Calculated properties

formula  symmetry  case  method  remark  result  experimental value
TaMo3C2N2  P3m1  -  DFT-PBEsol  -  theoretical VBM–CBM gap 0.00 eV  -
SrLaCo2N2  P-4m2  -  PET-OMat-S (machine-learned potential)  -  frequency of the lowest Γ-point optical mode (negative values denote imaginary frequencies) 91.79 1/cm  -
AuBr3 (gold(III) bromide)  R-3m  -  hybrid DFT (HSE06)  doubtful  theoretical VBM–CBM gap 0.28 eV  -
Ta2InC  R3m  -  DFT (r2SCAN)  -  volume 15.5 A^3/atom  -
Hf2SnS4Se2  Cm  -  r2SCAN+D3(BJ)  -  avg. distance from Sn to its 6 NNs 2.597 Å; avg. distance from Hf to its 6 NNs 2.599 Å  -
rhombohedral perovskite LaCuO3  -  -1.2% uniaxial strain along [0001]  DFT-PBEsol  -  theoretical VBM–CBM gap 0.00 eV  -
Cr3N  P6322  -  GAM  without LO-TO splitting  highest-frequency Γ mode without LO–TO splitting 626 1/cm  -
Y3PdAg2  P-3m1  -  r2SCAN+SOC  -  formation energy -0.52 eV atom⁻¹  -
NaIrF6  R-3  -  CHGNet 0.3.0 (machine-learned potential)  without LO-TO splitting  highest-frequency Γ mode without LO–TO splitting 593 1/cm  -
AlZrTa  Cmme  -  DFT-PBEsol  -  DOS near E_F (about ±0.2 eV) 1.049 states/eV per atom; G_Hill 30.95 GPa; Young's modulus (Voigt–Reuss–Hill average) 85.64 GPa; direction-averaged Drude plasma frequency 4.891 eV; orientationally averaged ρλ figure of merit 9.404 10⁻¹⁶ Ω m²; Poisson's ratio (Hill) 0.383  -
NbAgCo4  F-43m  -  DFT-PBEsol  -  elastic stiffness coefficient c44 105.5 GPa; maximum local spin moment 0.835 μB; Poisson's ratio (Hill) 0.309; speed of sound (longitudinal, polycrystalline) 5.955 km s⁻¹; v_t (polycrystal) 3.128 km s⁻¹; Debye temperature Θ_D from the average sound velocity 452.7 K  -
rhombohedral lanthanum aluminate  R-3c  -  DFT (r2SCAN)  -  volume 10.9 A^3/atom  volume = 10.85 Å³/atom (diffraction)
ordered Hf0.75Ti0.25S2  R-3m  -  DFT (LDA)  doubtful: it includes the strain energy of another functional's geometry  formation energy -1.69 eV atom⁻¹  -
LaYCu2O4  P-3m1  -  LDA+U  -  m_e* 0.91 mₑ  -
RaPdF6  R-3m  -  DFT (r2SCAN)  -  formation energy -2.60 eV atom⁻¹  -
MnHfBr6  R-3  -  hybrid DFT (HSE06)  -  magnetic moment 0.62 μB per atom  -
Ag2TeI6  R-3  -  r2SCAN+D3(BJ)  -  mass density 5.707 g/cc; average nearest-neighbor distance ⟨d_NN⟩ 2.978 Å; lattice parameter along the a axis 7.404 Å; c-axis lattice parameter 20.32 Å; mean distance d_avg of the 3 nearest atoms from the I site 3.018 Å  -
hexagonal zinc metatitanate  -  -  GW (G0W0 from HSE06)  -  theoretical E_g (direct) 5.397 eV  band gap = 3.1 eV
ZnGePSb  Cc  -  DFT (r2SCAN)  doubtful  m_e* 0.17 mₑ  -
InGaAl2P4  P-42m  +2.4% uniaxial strain along [001], other dimensions held  TM  -  E_strain 4.233 meV atom⁻¹; uniaxial stress (+ tensile, − compressive) 2.805 GPa  -
ZrTiGeS6  P3m1  -  MGGAC  -  orientationally averaged effective hole mass (harmonic average) 0.337 mₑ  -
Ba3Hf3Sb2P4  P-1  -  DFT-PBEsol  -  speed of sound (longitudinal, polycrystalline) 4.016 km s⁻¹; v_t (polycrystal) 2.234 km s⁻¹; Debye temperature Θ_D from the average sound velocity 250.3 K  -
In2SbN  P-4m2  -  HISS  -  DOS near E_F (about ±0.4 eV) 0.393 states/eV per atom  -
RbZn4P3  R-3m  -  PET-OMat-S+D3(BJ) (machine-learned potential)  without LO-TO splitting  highest-frequency Γ mode without LO–TO splitting 331 1/cm  -